LiNbO3-type lithium tantalate, -4.5% biaxial strain in the (0001) plane, other dimensions held by PET-OMat-S (machine-learned potential) → strain energy per atom 42.22 meV/atom, direction-averaged in-plane stress σ_ip (positive for tension) -15.46 GPa
CdMg2O6Zn3 in P3m1, +2% biaxial strain in the (0001) plane by DFT-PBE → hole conductivity effective mass (directional harmonic mean) 0.768 m0, strain energy per atom 5.214 meV/atom, direction-averaged in-plane stress σ_ip (positive for tension) 3.222 GPa
In3B2PSb4 in R3m by MACE-MPA-0 (machine-learned potential) → average volume per atom 26.6 Å³/atom
Co5Fe3 in Pm by MACE-MPA-0 (machine-learned potential) (remark: doubtful) → lowest zone-center optical phonon frequency (negative if imaginary) 49.79 1/cm
Ti3AlC2 in P63/mmc, +0.5% biaxial strain in the (0001) plane by PET-MAD-S 1.6 (machine-learned potential) → strain energy per atom 0.710 meV/atom, direction-averaged in-plane stress σ_ip (positive for tension) 1.779 GPa
BaO6PbTi2 in Pmm2, +3% biaxial strain in the (100) plane by DFT-PBE (remark: doubtful) → conduction-band effective mass 0.96 m0
LiAg3Ir2O6 in C2/m, -1% uniaxial strain along [010] by DFT-PBE → lattice parameter along the a axis 5.369 angstrom, unit-cell edge length b 9.160 angstrom, unit-cell edge length c 6.612 angstrom, crystal density 8.611 g/cm^3, average distance from each atom to its closest neighbor 2.059 angstrom, shortest Ag nearest-neighbour distance 2.127 angstrom; vs experiment: LiAg3Ir2O6 (C2/m): a = 5.287, b = 9.151, c = 6.503 Å (295 K, powder XRD, on the paper's own axes)
sodium bismuth sulfide (NaBiS2) in R-3m, +2% uniaxial strain along [11-20] by DFT-PBEsol → unit-cell edge length c 20.04 angstrom, crystal density 5.193 g/cm^3, average distance from each atom to its closest neighbor 2.839 angstrom, shortest S nearest-neighbour distance 2.819 angstrom, distance from sulfur to the furthest atom in its first coordination sphere 2.926 angstrom, mean transverse normal strain -0.567 %